TaNb3As2Bi2 [Cm] by DFT (PBE) => calculated band gap E_g 0.00 eV
GeSn5N8 [Pm] by HSE06@PBE => calculated band gap E_g 1.18 eV
InAlAsSb [Ima2], Cm order by mBJ => calculated band gap E_g 0.74 eV
Zr3N4 [I-43d] by DFT (PBE) => calculated band gap E_g 1.47 eV; vs experiment: Zr3N4 (cubic (c-Zr3N4), I-43d): band gap = 1.6 eV
BiInSe2Te, sheet by revPBE+D3 => calculated band gap E_g 0.92 eV
hexagonal InGaO3 [P63/mmc], -1% biaxial strain in the (0001) plane by HSE06@PBE => calculated band gap E_g 3.24 eV; vs experiment: unstrained InGaO3 (β-Ga2O3 type, C2/m): band gap = 3.3 eV (approximate)
Sc3InAl2N6 [Cm], +1.5% biaxial strain in the (001) plane, other dimensions held by HSEsol => calculated band gap E_g 2.27 eV
CsRbPtCl6 [F-43m], at 4.5 GPa by DFT (PBE) => calculated band gap E_g 1.56 eV
Ga3Al3N2As4 [P3m1], on the lattice of In3Al3N2As4 by DFT (PBEsol) => calculated band gap E_g 0.00 eV
half-Heusler ScNiBi [F-43m] by HSE06 hybrid DFT => calculated band gap E_g 0.28 eV
Li2NbBiO6 [R-3] by HSE06@PBE => calculated band gap E_g 2.69 eV
YAlO3 [R-3c], +1.5% biaxial strain in the (0001) plane by DFT (PBE) => calculated band gap E_g 4.84 eV
CuGaO2 [R3m], +1.5% uniaxial strain along [11-20] by r2SCAN meta-GGA => calculated band gap E_g 0.00 eV; vs experiment: unstrained CuGaO2 (delafossite): optical gap = 3.6 eV (direct absorption edge)
W2S3Se [Cm], at 4 GPa by PBE0@PBE => calculated band gap E_g 1.72 eV
PtSe2 [Pa-3] by DFT (PBEsol) => calculated band gap E_g 0.00 eV; vs experiment: PtSe2 (1T, P-3m1): band gap = 0.62 eV (film, bilayer, scanning tunneling spectroscopy)
ilmenite-type ZnSnO3 by DFT (PBEsol) => calculated band gap E_g 1.22 eV; vs experiment: band gap = 3.7 eV (powder, optical absorption)
YScN2 [P4/mmm], +3.6% shear strain between [001] and [110] by PBE0 => calculated band gap E_g 1.62 eV
GeTiO4 [Cmmm], on the lattice of GeSiO4 by HSE03 => calculated band gap E_g 2.87 eV
galena (PbS) [Fm-3m] by GW (G0W0@PBE) => calculated band gap E_g 0.60 eV; vs experiment: band gap = 0.41 eV (powder, diffuse reflectance)
tetragonal GeO2 by PW91 => calculated band gap E_g 1.87 eV; vs experiment: band gap = 4.68 eV (rutile, 10 K, optical absorption)
Ti3Ta3C4Si2 [P3m1], +3% biaxial strain in the (10-10) plane by AM05 => calculated band gap E_g 0.00 eV
CsBiZr2O6 [P4/mmm] by WC => calculated band gap E_g 2.02 eV
zinc-blende GaN [F-43m], on the lattice of AlN by r2SCAN meta-GGA => calculated band gap E_g 2.75 eV; vs experiment: unstrained GaN (zincblende, F-43m): band gap = 3.3 eV (0 K)
InGa2As3 [P3m1] by DFT-LDA => calculated band gap E_g 0.00 eV
sellaite (MgF2), +1% biaxial strain in the (001) plane, other dimensions held by GW (G0W0@PBE) => calculated band gap E_g 11.24 eV; vs experiment: unstrained MgF2 (P42/mnm): optical gap = 11.8 eV (single crystal, approximate one-photon absorption edge)
zinc-blende AlP, -1% biaxial strain in the (001) plane by HSE06@PBE => calculated band gap E_g 2.22 eV; vs experiment: unstrained AlP (F-43m): band gap = 2.43 eV
α-Ti [P63/mmc], +1.6% biaxial strain in the (0001) plane by r2SCAN meta-GGA => calculated band gap E_g 0.00 eV; vs experiment: unstrained Ti (P63/mmc): band gap = 0 eV (a metal, no gap)
BaZnAsF [P4/nmm] by PBEsol+D3 => calculated band gap E_g 0.22 eV
berndtite (SnS2) [P-3m1], +2.4% biaxial strain in the (0001) plane by TASK => calculated band gap E_g 1.63 eV; vs experiment: unstrained SnS2 (CdI2 type, P-3m1): band gap = 2.21 eV (indirect, optical absorption)
Rh2O3(III)-type In2O3 by PBE0 => calculated band gap E_g 3.35 eV; vs experiment: In2O3 (cubic bixbyite, Ia-3): band gap = 2.9 eV (indirect)
Ga2TeSe [P-3m1] by HSE06@PBE => calculated band gap E_g 0.89 eV; vs experiment: GaTe0.5Se0.5 (alloy, monoclinic, C2/m): band gap = 1.8 eV (nanostructure, photoluminescence)
SnGe5O3Se3, sheet by HSEsol => calculated band gap E_g 2.13 eV